First-principles data

| crystal | symmetry | system | functional | remark | result | expt. |
|---|---|---|---|---|---|---|
| Rb3CdH5 | I4/mcm | - | r2SCAN+D4 | without LO-TO splitting | highest zone-center phonon frequency 1443 cm-1 | - |
| stannite CZGeSe | - | (001) biaxial strain, ε = -1% | GGA-PBEsol | - | volume 21 Å³/atom | unstrained Cu2ZnGeSe4 (I-42m): volume 21.73 Å³/atom (diffraction) |
| BaGaAlSe4 | P4/nbm | - | GGA-PBEsol | - | mean electronic relative permittivity 5.997; long-wavelength refractive index (mean over directions) 2.449; birefringence (extraordinary less ordinary index) 0.234 | - |
| CaMn2As2 | P-3m1 | (0001) biaxial strain, ε = +2% | LDA | not the ground state | net magnetic moment 1.7 μB/atom | - |
| Mg2CdSe2Te | Cmc2_1 | ε_[100] = -1%, uniaxial | r²SCAN | without LO-TO splitting | highest zone-center phonon frequency 290 cm-1 | - |
| InAl4P2As3 | R3m | - | HSE | - | calculated band gap 1.4 eV | - |
| SbGa2Al3As6 | P3m1 | - | GFN1-xTB (tight binding) | - | lowest optical phonon at the zone centre (negative if imaginary) -39.93 cm⁻¹ | - |
| PdAu2Zn2 | R-3m | at a pressure of 6 GPa | r²SCAN | - | change in volume -3.841 % | - |
| PbS | P21/m | at 3 GPa | PET-OMAD-S (machine-learned potential) | - | volume 26 Å³/atom | PbS (Fm-3m) at ambient pressure: volume 25.86 Å³/atom (120 K, diffraction) |
| Hf4TaW3Si4 | I-42m | (001) biaxial strain, ε = -0.75% | MACE-MPA-0 (machine-learned potential) | - | lowest optical phonon at the zone centre (negative if imaginary) -64.09 cm⁻¹ | - |
| AgCuCdSnSeS3 | P1 | - | HSE | - | mean electron effective mass 0.14 m_e | - |
| Na2NiO2 | P-3m1 | - | TASK | - | largest spin moment on one atom 1.216 μB | - |